| crystal | symmetry | system | functional | result | experimental value |
|---|---|---|---|---|---|
| orthorhombic NbMo3Se8 | Imm2 | - | PBE+D3(BJ) | unit-cell edge length a 3.314 Å; b lattice parameter 25.09 Å; c-axis lattice parameter 5.743 Å | - |
| hexagonal Ge3C | P6_3mc | - | PBEsol | unit-cell edge length a 3.594 Å; c-axis lattice parameter 12.22 Å; ρ_calc 5.585 g/cm³; average nearest-neighbor distance ⟨dNN⟩ 2.130 Å; minimum nearest-neighbour distance 2.013 Å | - |
| O'3-NaNiO2 | - | - | r2SCAN | unit-cell edge length a 5.324 Å; b lattice parameter 2.829 Å; c-axis lattice parameter 5.537 Å; ρ_calc 4.843 g/cm³; average nearest-neighbor distance ⟨dNN⟩ 2.001 Å; conventional unit-cell parameter β 110.8 deg | a = 5.321, b = 2.844, c = 5.582 Å (powder diffraction, on the paper's own axes), density = 4.72 g/cm³ (monoclinic low-temperature form) |
| monoclinic In3Se2S | Cm | - | PBE+D3(BJ) | unit-cell edge length a 20.11 Å; b lattice parameter 3.987 Å; c-axis lattice parameter 9.421 Å; ρ_calc 5.227 g/cm³; average nearest-neighbor distance ⟨dNN⟩ 2.599 Å; conventional unit-cell parameter β 115.9 deg | - |
| rhombohedral InB2P3 | R3 | - | PBE | unit-cell edge length a 6.101 Å; c-axis lattice parameter 18.04 Å | - |
| monoclinic VSnSe4 | P2/m | - | rev-vdW-DF2 | unit-cell edge length a 5.776 Å; b lattice parameter 3.569 Å; c-axis lattice parameter 6.727 Å; conventional unit-cell parameter β 92.30 deg | - |
| rock-salt TiN | - | S at the N position, 1 in every 16 substituted | r2SCAN | unit-cell edge length a 4.293 Å; ⟨dNN⟩ (dopant site, 6-fold coordination) 2.337 Å; relative change in volume per atom 3.843 % | - |
| orthorhombic SnSi | Pmma | Ga at the Si position, Ga doping level: 25% | PBE | unit-cell edge length a 4.038 Å; b lattice parameter 4.375 Å; c-axis lattice parameter 6.364 Å; ⟨dNN⟩ (dopant site, 4-fold coordination) 2.556 Å; relative change in volume per atom 1.454 % | - |
| tetragonal AgCuAl6 | P4/mmm | - | LDA | unit-cell edge length a 5.569 Å; c-axis lattice parameter 3.931 Å | - |
| Ba2BiTaO6 | R-3 | - | PBE | unit-cell edge length a 6.154 Å; c-axis lattice parameter 14.87 Å | - |
| A-type Y2O3 | - | F at the O position (6-fold site), doped at 1 in 18, biaxially strained by +1% in the (0001) plane | PBE | unit-cell edge length a 3.705 Å; c-axis lattice parameter 5.842 Å; ⟨dNN⟩ (dopant site, 6-fold coordination) 2.700 Å; relative change in volume per atom 0.082 % | - |
| Bi2O2Se | I4/mmm | Sb substituting for Se, 1 in 5 | PBEsol | unit-cell edge length a 3.886 Å; c-axis lattice parameter 12.35 Å; ⟨dNN⟩ (dopant site, 20-fold coordination) 3.559 Å; relative change in volume per atom 2.338 % | - |
| tetragonal TiPtSi | I-4m2 | Ta at the Ti position, (001) biaxial strain ε∥ = -0.8% (ordered-cell indexing), 6.25% Ta | PBE | unit-cell edge length a 4.138 Å; c-axis lattice parameter 5.966 Å; ⟨dNN⟩ (dopant site, 4-fold coordination) 2.561 Å; relative change in volume per atom 0.253 % | - |
| hexagonal Ba3ZrRu2O9 | P6_3/mmc | Pb at the Ba position (site 1 of 2), 1 in every 6 substituted | PBE | unit-cell edge length a 5.822 Å; c-axis lattice parameter 14.45 Å; ⟨dNN⟩ (dopant site, 12-fold coordination) 2.936 Å; relative change in volume per atom -0.195 % | - |
| PbFCl-type BaFCl | - | - | PBEsol | unit-cell edge length a 4.358 Å; c-axis lattice parameter 7.186 Å | a = 4.394 Å |
| trigonal CdGa2 | P-3m1 | - | PBE | unit-cell edge length a 3.177 Å; c-axis lattice parameter 6.978 Å | - |